Simulation summary

| Compound | Space group | System | Theory | Remark | Result | experiment |
|---|---|---|---|---|---|---|
| elpasolite Cs<sub>2</sub>KAlF<sub>6</sub> | - | - | r²SCAN | - | compression modulus 43 GPa | - |
| CsTe | #55 | - | r²SCAN | - | a-axis lattice constant 6.206 angstrom; cell parameter along the b axis 11.72 angstrom; length of lattice vector c 5.053 angstrom; density 4.708 g/cm^3; avg. NN distance r<sub>NN</sub> 3.322 angstrom; mean separation ⟨d⟩ between cesium and its 11 closest neighbors 4.000 angstrom | a = 6.128 Å (powder, Rietveld refinement, on the paper's own axes) |
| NiAl<sub>2</sub> | #225 | - | HSE | doubtful: it includes the strain energy of another functional's geometry | formation energy per atom -0.48 eV atom⁻¹ | - |
| Sr3V2O8 | R-3m | - | HSE | - | formation energy per atom -2.96 eV atom⁻¹ | - |
| BAl<sub>3</sub>P<sub>3</sub>As | #25 | - | GGA-PBEsol | - | orientationally averaged effective hole mass (harmonic average) 0.307 m_e; polycrystalline shear modulus in the Voigt-Reuss-Hill approximation 51.11 GPa; VRH Young's modulus 129.8 GPa; Voigt-Reuss-Hill Poisson ratio ν<sub>VRH</sub> 0.270; H<sub>V</sub> (empirical estimate) 7.718 GPa | - |
| CoCu<sub>3</sub> | #166 | - | EAM (force field) | - | C<sub>44</sub> 44.70 GPa; Voigt-Reuss-Hill Poisson ratio ν<sub>VRH</sub> 0.324; longitudinal wave velocity of the polycrystalline aggregate 4.814 km/s; polycrystalline transverse sound velocity 2.459 km/s; θ<sub>D</sub> from elastic constants 361.8 K | - |
| LiS8 | P-1 | - | rVV10 | doubtful: the cells may differ in a second way, such as a distortion that only some of them made, so their differences needn't come from the stated change | softest optical mode frequency at q = 0 (negative if unstable) 12.98 cm-1 | - |
| YBi3O4Se2 | Amm2 | +1% biaxial strain in the (001) plane | mTASK | - | calculated E<sub>g</sub> (direct) 2.886 eV | - |
| BaRu<sub>2</sub>BP | #107 | - | HSE | - | softest optical mode frequency at q = 0 (negative if unstable) 75.72 cm-1 | - |
| Pd<sub>2</sub>B | #58 | (100) in-plane biaxial strain of -3.6% | GGA-PBEsol | - | DOS near E<sub>F</sub> (about ±0.2 eV) 0.258 states/eV per atom; E(ε) − E(0) 17.55 meV per atom; average in-plane stress (tensile positive) -6.501 GPa | - |
| ScZrZn<sub>2</sub> | #123 | - | r²SCAN | - | a-axis lattice constant 3.288 angstrom; length of lattice vector c 6.795 angstrom; density 6.034 g/cm^3; avg. NN distance r<sub>NN</sub> 2.866 angstrom | - |
| W<sub>2</sub>Rh | #227 | - | HSE | - | DOS near E<sub>F</sub> (about ±0.2 eV) 0.450 states/eV per atom; polycrystalline shear modulus in the Voigt-Reuss-Hill approximation 84.28 GPa; VRH Young's modulus 228.6 GPa; C<sub>11</sub> 376.4 GPa; C<sub>12</sub> 209.9 GPa; C<sub>44</sub> 84.99 GPa | - |
| Cr3Si-type V<sub>3</sub>Ni | - | - | SevenNet-l3i5 (machine-learned potential) | - | formation energy per atom -0.16 eV atom⁻¹ | - |
| chalcopyrite ZnSnP<sub>2</sub> | #122 | uniaxial [001] strain of +1.6%, laterally clamped | r²SCAN | - | softest optical mode frequency at q = 0 (negative if unstable) 87.24 cm-1 | - |
| wurtzite BeSe | - | (11-20) in-plane biaxial strain of +1.5% | PBEsol on HSE06 bands with spin–orbit coupling | doubtful | directionally averaged electron mobility at 300 K 191.1 cm2/V·s; μ<sub>n</sub> (∥ strain plane, avg., 300 K) 233.5 cm2/V·s; 300 K electron mobility, perpendicular to the plane of strain 106.4 cm2/V·s; μ<sub>h</sub>,⊥ (⊥ to strained plane, T = 300 K) 497.3 cm2/V·s | - |
| ordered Ga<sub>0.5</sub>Al<sub>0.5</sub>N | #122 | (100) in-plane biaxial strain of +2.4% | GGA-PBEsol | - | E(ε) − E(0) 9.367 meV per atom; average in-plane stress (tensile positive) 5.773 GPa | - |
| K2TiRuO6 | Fm-3m | - | WC | - | formation energy per atom -1.89 eV atom⁻¹ | - |
| HfVGe | #129 | - | r²SCAN | - | DOS near E<sub>F</sub> (about ±0.4 eV) 0.421 states/eV per atom | - |
| antiperovskite Lu<sub>3</sub>AlC | #221 | - | r²SCAN | without LO-TO splitting | highest Γ-point phonon frequency 402 cm-1 | - |
| ordered Sn<sub>0.5</sub>Si<sub>0.125</sub>Ge<sub>0.375</sub> | #8 | uniaxial strain ε = -0.5% along [001] | r²SCAN | - | E(ε) − E(0) 0.207 meV per atom; σ<sub>uniaxial</sub> (tensile > 0) -0.449 GPa | - |
| MgAg<sub>2</sub>SiS<sub>4</sub> | #82 | - | GGA-PBEsol | without LO-TO splitting | highest Γ-point phonon frequency 488 cm-1 | - |
| ordered AlAs<sub>0.4</sub>P<sub>0.6</sub> | #160 | (0001) in-plane biaxial strain of -1.5% | GGA-PBEsol | - | calculated band gap E<sub>g</sub> 1.01 eV | - |
| Zn2Y2Cu2As3P | Cm | -1% biaxial strain in the (001) plane | r²SCAN | - | a-axis lattice constant 14.91 angstrom; cell parameter along the b axis 4.020 angstrom; length of lattice vector c 7.053 angstrom; density 6.093 g/cm^3; avg. NN distance r<sub>NN</sub> 2.521 angstrom; smallest first-neighbour distance of yttrium 2.821 angstrom | - |
| ordered ZnS<sub>0.5</sub>Te<sub>0.5</sub> | #160 | (10-10) in-plane biaxial strain of +1% | PBEsol on HSE06 bands with spin–orbit coupling | - | directionally averaged electron mobility at 300 K 428.4 cm2/V·s; μ<sub>n</sub> (∥ strain plane, avg., 300 K) 435.5 cm2/V·s; 300 K electron mobility, perpendicular to the plane of strain 414.0 cm2/V·s; hole mobility μ<sub>h</sub> at 300 K (averaged over directions) 143.6 cm2/V·s; average μ<sub>h</sub> in the strain plane at 300 K 102.6 cm2/V·s; μ<sub>h</sub>,⊥ (⊥ to strained plane, T = 300 K) 225.4 cm2/V·s | - |
| EuTi<sub>2</sub>Ir<sub>2</sub> | #139 | - | HSE | - | net magnetization 1.47 μ_B/atom | - |
| Cs<sub>2</sub>Mg<sub>2</sub>Si<sub>2</sub>O<sub>7</sub> | #162 | - | GGA-PBEsol | doubtful | orientationally averaged effective hole mass (harmonic average) 1.056 m_e | - |
| Ta<sub>3</sub>Nb<sub>4</sub> | #139 | (001) in-plane biaxial strain of -1.6% | WC | - | DOS near E<sub>F</sub> (about ±0.2 eV) 1.481 states/eV per atom | - |
| Ba<sub>4</sub>CuAg<sub>7</sub> | #42 | - | r²SCAN | - | formation energy per atom -0.25 eV atom⁻¹ | - |
| GaAl<sub>3</sub>AsSb<sub>3</sub> | #38 | - | r2SCAN+D3(BJ) | doubtful: it includes the strain energy of another functional's geometry | formation energy per atom -0.27 eV atom⁻¹ | - |
| Zr<sub>2</sub>InN | #166 | - | HSE | - | formation energy per atom -1.16 eV atom⁻¹ | - |
| Ni<sub>4</sub>SiAs<sub>3</sub> | #187 | - | HSE | - | calculated band gap E<sub>g</sub> 0.00 eV | - |
| MgSnBr<sub>6</sub> | #148 | (0001) in-plane biaxial strain of -1.5% | GGA-PBEsol | - | calculated band gap E<sub>g</sub> 1.19 eV | - |